- ZnInAlTe4 (I-4, tetragonal): HSE06 electron effective mass 0.17 electron masses
- perovskite potassium tantalate, shear strain of +3.6% between the [110] and [001] directions: HSE06 calculated smallest direct gap 4.026 eV; vs experiment: unstrained KTaO3 (Pm-3m): smallest direct gap 4.35 eV (single crystal, spectroscopic ellipsometry)
- KTaAs2 (I-42d, tetragonal): r²SCAN formation energy -0.33 eV per atom
- Nb3B4 (Immm, orthorhombic), (100) plane strained biaxially by -1.6%: GGA-PBEsol volume 10.0 Å³ per atom; vs experiment: unstrained Nb3B4 (Immm): volume 10.97 Å³/atom (diffraction)
- In2Te (Cmcm), +2% biaxial strain in the (100) plane, other dimensions held: r²SCAN lowest optical phonon at the zone centre (negative if imaginary) 15.72 cm⁻¹
- WMoRu2 (P4/mmm, tetragonal): GGA-PBEsol elastic constant C13 261.1 GPa, elastic constant C33 439.6 GPa, elastic constant C44 162.0 GPa, Drude plasma energy (mean over directions) 8.708 eV, Drude plasma energy (in the basal plane) 9.143 eV, Drude plasma energy (along c) 7.766 eV
- LaYO2H2 (P-4m2), 2 + 2 superlattice: r2SCAN+D3(BJ) calculated band gap 3.56 eV
- La3In2 (Immm, orthorhombic), (010) plane strained biaxially by -3.6%: rMS-RPBEl density of states within about 0.2 eV of the Fermi level 0.813 states/eV per atom
- Mg3BeSTe3 (R3m, rhombohedral): HSE06 calculated band gap 2.68 eV
- LiBeP (P6_3/mmc, hexagonal): GGA-PBEsol electron effective mass 0.27 electron masses
- CaRh4P3 (P4/mmm, tetragonal): r2SCAN+SOC volume 15.0 Å³ per atom
- Cu2Au7 (P-31m, trigonal): rSCAN density of states within about 0.4 eV of the Fermi level 0.260 states/eV per atom
- Na2HgSe2 (I4/mmm, tetragonal), (001) plane strained biaxially by +0.8%: r²SCAN strain normal to the (001) plane -0.135 %
- S (P3221): LDA (remark: doubtful: it relaxed to a cell whose proportions differ from the given one's by over 8%) lowest optical phonon at the zone centre (negative if imaginary) 23.22 cm⁻¹
- Zn2Y (Fd-3m, cubic): r²SCAN density 6.466 g/cm³, mean distance to the nearest neighbour 2.868 Å, lattice constant a 7.671 Å, mean distance from the Zn site to its 6 nearest neighbours 2.712 Å
- VRh (Cmmm), +3% biaxial strain in the (100) plane: HSE06 density of states within about 0.2 eV of the Fermi level 0.258 states/eV per atom, mean Fermi velocity 3.634 10⁵ m/s, energy relative to the unstrained cell 33.95 meV/atom, mean in-plane stress, positive in tension 13.08 GPa
- hexagonal close-packed lead: GGA-PBEsol elastic constant C13 31.09 GPa, elastic constant C33 84.48 GPa, elastic constant C44 10.32 GPa, Poisson's ratio (Hill average) 0.373, longitudinal speed of sound in a polycrystal 2.392 km/s, transverse speed of sound in a polycrystal 1.076 km/s; vs experiment: Pb (Fm-3m): longitudinal speed of sound 1.96 km/s (298 K), transverse speed of sound 0.7 km/s (isotropic); Pb (fcc, Fm-3m): Poisson's ratio 0.44 (298 K)
- VW2S4 (C2/m, monoclinic): optB88-vdW (remark: doubtful: it includes the strain energy of another functional's geometry) formation energy -0.78 eV per atom
- Cs2NaIrCl6 (Fm-3m, cubic), -0.8% axial strain in the [110] direction: r2SCAN+D3(BJ) volume 26.6 Å³ per atom
- V5Al (Cmmm, orthorhombic), P = 5 GPa: HSE06 lowest optical phonon at the zone centre (negative if imaginary) 165.0 cm⁻¹
- Sc2S (P6_3/mmc, hexagonal), at the lattice parameters of Sc2Se: GGA-PBEsol resistivity times mean free path, ρλ (along c) 9.521 10⁻¹⁶ Ω m²
- Mo6IrPt (P4/mmm, tetragonal): r²SCAN resistivity from phonons at 300 K (in the basal plane) 19.91 μΩ cm, resistivity from phonons at 300 K (along c) 24.11 μΩ cm, electron-phonon coupling constant λ 1.165, electrons' mean free path at 300 K 3.160 nm
- LaTi2Ga2 (I4/mmm, tetragonal), at the lattice parameters of LaSc2Ga2: HSE06 magnetic moment 0.60 μB per atom
- Pb4GeCSn2 (R3m, rhombohedral): GGA-PBEsol bulk modulus 37 GPa
- VTl2F4 (I4/mmm), +1.6% biaxial strain in the (001) plane: LDA density of states within about 0.2 eV of the Fermi level 0.407 states/eV per atom, spin polarisation near the Fermi level 83.87 %, largest spin moment on one atom 2.857 μB
- In5N2P2As (Imm2, orthorhombic): MACE-MPA-0 (machine-learned potential) shear modulus (Hill average) 28.34 GPa, Young's modulus (Hill average) 75.70 GPa, Poisson's ratio (Hill average) 0.336, Vickers hardness (empirical estimate) 4.279 GPa, longitudinal speed of sound in a polycrystal 4.572 km/s, transverse speed of sound in a polycrystal 2.273 km/s
- SrAgSCl (P4/nmm), +2.4% uniaxial strain along [001], other dimensions held: r²SCAN mean distance to the nearest neighbour 2.813 Å, shortest distance from S to its first shell of neighbours 2.717 Å, longest distance from S to its first shell of neighbours 2.717 Å
- HfIrCu (Cmcm, orthorhombic), (010) plane strained biaxially by -2.25%: GGA-PBEsol volume 15.5 Å³ per atom
- stannite Cu2HgGeS4 (I-42m, tetragonal), under biaxial strain of +1% in the (110) plane, other dimensions fixed: GGA-PBEsol energy relative to the unstrained cell 2.164 meV/atom, mean in-plane stress, positive in tension 1.742 GPa
- CdHg4Se5 (I-4, tetragonal): HISS+SOC calculated smallest direct gap 0.371 eV, hole mass (harmonic mean over directions) 0.077 m_e
- TiNiPd2 (P4/mmm, tetragonal): r²SCAN formation energy -0.55 eV per atom
- RbLaSSe (R3m, rhombohedral): PET-OMat-S (machine-learned potential) bulk modulus 33 GPa